crystal & symmetry & case & method & remark & result & lab value \\
\hline
monoclinic C28H22O2S4 & P21/c, No. 14 & at a pressure of 0.5 GPa & r2SCAN+D3(BJ) & doubtful: two programs disagree under rVV10 & conduction-band effective mass 2.61 m0 & - \\
tetragonal Rh2SrSi2 & I4/mmm, No. 139 & - & DFT-r2SCAN & - & bulk modulus K 92 GPa & - \\
monoclinic Pt2Ta2HfS10 & C2/m, No. 12 & biaxially strained by +4.5% in the (001) plane, cell otherwise fixed & r2SCAN+D3(BJ) & - & average nearest-neighbor distance 2.428 Å; minimum first-shell coordination distance d_min of Pt 2.386 Å; maximum distance from Pt to its first-shell neighbors 2.420 Å & - \\
monoclinic Ti2Hf3S5Se5 & Cm, No. 8 & - & r2SCAN+SOC & doubtful: it includes the strain energy of another functional's geometry & E_f -1.56 eV atom⁻¹ & - \\
coesite (silica) & - & - & DFT-HSE06 & - & average volume per atom 11.6 Å³/atom & volume = 11.39 Å³/atom (diffraction) \\
trigonal Pt2ZrVS8 & P3m1, No. 156 & - & rev-vdW-DF2 & - & calculated energy band gap 0.00 eV & - \\
MgAl2Se4 & Ama2 & - & r2SCAN0 & doubtful: it includes the strain energy of another functional's geometry & energy relative to the ordered I-4 structure 40.97 meV per atom & - \\
ScAl2Ga2N5 & I-4m2 & - & DFT-HSE06 & - & calculated direct gap Eg,dir 3.691 eV & - \\
tetragonal AlAg8 & I4/mmm, No. 139 & - & PET-OMAD-S (machine-learned potential) & - & bulk modulus K 114 GPa & - \\
triclinic C4H4N2O3 & P-1, No. 2 & - & HSE06+D3 & - & calculated direct gap Eg,dir 3.888 eV & - \\
trigonal Cd5ZnO6 & P31m, No. 157 & - & DFT-r2SCAN & - & average volume per atom 15.6 Å³/atom & - \\
HfZrTiSe6 & P312 & +1.5% biaxial strain in the (0001) plane & revTPSS & - & calculated direct gap Eg,dir 0.750 eV & - \\
trigonal AlRhCo & P3m1, No. 156 & - & DFT-HSE06 & - & magnetic moment 0.85 Bohr magnetons per atom & - \\
orthorhombic ZrHf2GeO8 & Cmmm, No. 65 & - & SevenNet-l3i5 (machine-learned potential) & - & average volume per atom 12.1 Å³/atom & - \\
V2Fe3Ni3 & Pmmm & - & GAM & doubtful: it includes the strain energy of another functional's geometry & E_f -0.03 eV atom⁻¹ & - \\
monoclinic Pt2HfSe4Te2 & Cm, No. 8 & under biaxial strain of -1% in the (001) plane & r2SCAN+D3(BJ) & - & strain-induced change in total energy 2.133 meV per atom; mean in-plane stress σ∥ (positive = tensile) -1.288 GPa & - \\
monoclinic TeSO4 & C2/c, No. 15 & - & DFT (LDA) & - & directional harmonic mean hole mass ⟨1/mh*⟩⁻¹ 2.445 m0 & - \\
tetragonal In5Ni4Fe & P4/mmm, No. 123 & - & SevenNet-l3i5 (machine-learned potential) & - & bulk modulus K 122 GPa & - \\
trigonal GaPtCr & P3m1, No. 156 & - & DFT-HSE06 & - & E_f -0.47 eV atom⁻¹ & - \\
trigonal Zn2Be4Se5Te & P3m1, No. 156 & under biaxial strain of -0.5% in the (0001) plane & DFT-r2SCAN & - & strain-induced change in total energy 0.547 meV per atom; mean in-plane stress σ∥ (positive = tensile) -0.798 GPa & - \\
6R-tantalum diselenide & - & uniaxial [11-20] strain of +0.5% & r2SCAN+D3(BJ) & - & lattice parameter along the a axis 3.467 Å; lattice parameter c 37.84 Å; crystal density 8.546 g/cm3; average nearest-neighbor distance 2.588 Å; minimum first-shell coordination distance d_min of Ta 2.585 Å; maximum distance from Ta to its first-shell neighbors 2.598 Å & unstrained TaSe2 (6R, R3m): a = 3.46, c = 37.9 Å (phase reported at Ta excess x 0.03-0.25); unstrained TaSe2 (α): density = 8.6 g/cm³ \\
rhombohedral In2Cu2Pd & R-3m, No. 166 & - & HSE03 & - & density of states within about 0.2 eV of the Fermi energy 0.239 states/eV per atom & - \\
orthorhombic TlPS3 & Immm, No. 71 & - & DFT-HSE06 & - & average volume per atom 26.9 Å³/atom & volume = 24.65 Å³/atom (diffraction) \\
trigonal Al3Sc9SO2 & P-3m1, No. 164 & - & SevenNet-l3i5 (machine-learned potential) & - & bulk modulus K 112 GPa & - \\